Calculated properties

We ran HSE06 on ScSeF (space group P4/nmm) and found that its volume is 15.1 Å³ per atom.
When Lu2TaNbO8 (space group P-1) ((2,2) superlattice) is calculated with r2SCAN, the volume is 11.8 Å³ per atom.
When CsSbTe2 (space group R3m) is calculated with PET-OMat-S (machine-learned potential), the volume is 40.7 Å³ per atom.
When HgCN2 (space group R-3m) is calculated with PET-MAD-S 1.6 (machine-learned potential), the volume is 14.0 Å³ per atom. As measured, HgCN2 (P21/c) has a volume of 15.25 Å³/atom (diffraction).
We ran MACE-MPA-0 (machine-learned potential) on Ba2La4FeCo (space group R3m) ((2,2) superlattice) and found that its volume is 36.9 Å³ per atom.
We ran r2SCAN on LaLuO3 (space group P2/c) ((2,2) superlattice) and found that its volume is 14.5 Å³ per atom.
We ran PET-OMat-S (machine-learned potential) on Cs2CaMgSb2 (space group P-4m2) and found that its volume is 40.6 Å³ per atom.
When Pd4NiCu3 (space group P4/mmm) is calculated with r2SCAN, the volume is 13.2 Å³ per atom.
When Y2Co3RuSi4 (space group P-4m2) is calculated with PET-OMat-S (machine-learned potential), the volume is 15.2 Å³ per atom.
When Cs2AuCuTeSe (space group C2/m) ((2,2) superlattice) is calculated with r2SCAN, the volume is 41.0 Å³ per atom.
When InGa3PNAs2 (space group Pmm2) ((1,1) superlattice) is calculated with r2SCAN, the volume is 20.0 Å³ per atom.
We ran PET-MAD-S 1.6 (machine-learned potential) on LaPdAl2 (space group Cmcm) and found that its volume is 21.8 Å³ per atom.
We ran optB86b-vdW on Pt2Mo-type MoNi2 and found that its volume is 12.1 Å³ per atom.
We ran PET-OMat-S (machine-learned potential) on MoPdNi2Ge2 (space group P4mm) and found that its volume is 13.9 Å³ per atom.
When PdTe2 (space group P-3m1) is calculated with rVV10, the volume is 26.2 Å³ per atom. Measurements on it find a volume of 23.90 Å³/atom (113 K, diffraction).
When Hf2NiCu3Al2 (space group P3m1) is calculated with PET-OMat-S (machine-learned potential), the volume is 15.0 Å³ per atom.
When CsLaS2 (space group R-3m) is calculated with r2SCAN, the volume is 32.9 Å³ per atom.
When ordered Co3Al0.5Ga0.5 (space group P4/mmm) ((1,1) superlattice) is calculated with r2SCAN (remark: doubtful), the volume is 11.5 Å³ per atom.
When LuScSe2 (space group P-3m1) ((4,4) superlattice) is calculated with PET-MAD-S 1.6 (machine-learned potential), the volume is 21.3 Å³ per atom.
When HfTaO4 (space group P2/m) is calculated with r²SCAN+D3(BJ), the volume is 12.7 Å³ per atom.
When Sc3Cu2 (space group P-3m1) is calculated with r²SCAN+SOC, the volume is 19.5 Å³ per atom.
When TiGeO4 (space group P21) (4 + 4 superlattice) is calculated with MACE-MPA-0 (machine-learned potential), the volume is 18.8 Å³ per atom.
We ran r²SCAN+D3(BJ) on 1T-PdSe2 and found that its volume is 19.8 Å³ per atom. When PdSe2 (Pbca) is measured, the volume is 21.20 Å³/atom (diffraction).
We ran SG4 on cubic SnTe and found that its volume is 30.6 Å³ per atom. When it is measured, the volume is 31.11 Å³/atom (diffraction).
When Hf3Pt2Ni (space group P2_1/m) is calculated with r²SCAN+rVV10, the volume is 17.6 Å³ per atom.
We ran r2SCAN on rhombohedral BaTiO3 (space group R3m) and found that its volume is 13.0 Å³ per atom. Experimentally, it has a volume of 12.84 Å³/atom (diffraction).
When BaSrSe4Te2 (space group P-4) ((1,1) superlattice) is calculated with PBEsol, the volume is 27.0 Å³ per atom.
We ran PBEsol on PrTiGe (space group P4/nmm) and found that its volume is 21.1 Å³ per atom. Experimentally, it has a volume of 22.24 Å³/atom (diffraction).
When Mg2CoZn3 (space group R-3m) is calculated with MACE-MPA-0 (machine-learned potential), the volume is 15.4 Å³ per atom.
When CdY3Al2 (space group P4/mmm) is calculated with HISS, the volume is 24.2 Å³ per atom.
When V5Ru (space group Cmmm) is calculated with r2SCAN, the volume is 13.1 Å³ per atom.
When Ca2MgBeSb2H2 (space group P3m1) ((2,2) superlattice) is calculated with HSE06, the volume is 19.8 Å³ per atom.